Calculated properties

* Ti2SiGe3 (space group C222), -1% biaxial strain in the (001) plane: PBEsol longest distance from Ge to its first shell of neighbours 3.284 Å, strain normal to the (001) plane 0.344 %
* Zr3Ta2Si3 (space group P63/mcm): RPBE volume 18.2 Å³/atom
* SrCaMn2Bi4 (space group P4mm): PBE (remark: not the ground state; doubtful) density of states within about 0.2 eV of the Fermi level 0.688 states/eV per atom
* Ge4Si5C5 (space group Cm): TPSS density of states within about 0.4 eV of the Fermi level 0.106 states/eV per atom
* BaSrHf2O6 (space group P4/mmm), +2% axial strain in the [110] direction: rev-vdW-DF2 (remark: doubtful: the cells may differ in a second way, such as a distortion that only some of them made, so their differences needn't come from the stated change) calculated smallest direct gap 3.808 eV
* ordered Hf0.25Zr0.75O2 (space group P-4m2), (001) in-plane biaxial strain of +1.6%, no out-of-plane cell relaxation: GW (G0W0 from PBE) calculated band gap 5.35 eV
* rutile NbO2: PBE elastic constant C33 346.0 GPa, elastic constant C44 92.16 GPa, Poisson's ratio (Hill average) 0.315, longitudinal speed of sound in a polycrystal 7.978 km/s, transverse speed of sound in a polycrystal 4.145 km/s, elastic Debye temperature 603.5 K [measured: NbO2 (low-temperature phase (distorted rutile), I41/a): Debye temperature 596 K (from elastic constants); NbO2 (tetragonal, I41/a): Poisson's ratio 0.319 (296 K, Hill average from single-crystal constants, ultrasonic pulse), longitudinal speed of sound 7.877 km/s (298 K, Hill average from single-crystal constants, ultrasonic pulse), transverse speed of sound 4.041 km/s (296 K, Hill average from single-crystal constants, ultrasonic pulse)]
* TaVF (space group Cm): RPBE density of states within about 0.2 eV of the Fermi level 0.503 states/eV per atom, mean Fermi velocity 3.804 10⁵ m/s
* rock salt RbBr (space group Fm-3m): PBE+D4 calculated band gap 4.22 eV [measured: band gap 7.4 eV (rocksalt)]
* Pt2Ru3 (space group I4/mmm): PBE volume 14.5 Å³/atom
* rock salt EuS (space group Fm-3m), +0.8% axial strain in the [111] direction: PET-OMat-S (machine-learned potential) volume 25.4 Å³/atom [measured: unstrained EuS (Fm-3m): volume 26.58 Å³/atom (diffraction)]
* 2H-MoTe2 (space group P63/mmc), +4.5% (0001) biaxial strain: rev-vdW-DF2 volume 27.1 Å³/atom [measured: unstrained MoTe2 (P63/mmc): volume 24.96 Å³/atom (diffraction)]
* rock-salt LiCl (space group Fm-3m), +2% biaxial strain in the (001) plane, other dimensions held: GW (G0W0 from LDA) calculated band gap 8.94 eV [measured: unstrained LiCl (NaCl structure, Fm-3m): band gap 9.4 eV]
* ZrTi5N6 (space group C2/m), +1% axial strain in the [100] direction: MS2 density of states within about 0.4 eV of the Fermi level 0.403 states/eV per atom
* Ga8Te2Se3S3 (space group P3m1): PBE+D3(BJ) volume 24.7 Å³/atom
* FeB-type TiSi: PBE density of states within about 0.2 eV of the Fermi level 0.296 states/eV per atom